| compound | space group | functional | volume [Å^3/atom] | experimental value |
|---|---|---|---|---|
| MgGaAlSe2Te2 | C2 | r²SCAN | 29 | - |
| YLaAg4 | No. 216 | LDA | 21 | - |
| AlSr | No. 63 | OFR2 | 33 | - |
| BaPtGe3 | Fmm2 | HSE06 | 21 | BaPtGe3 (I4mm): volume 21.31 Å³/atom (293 K, diffraction) |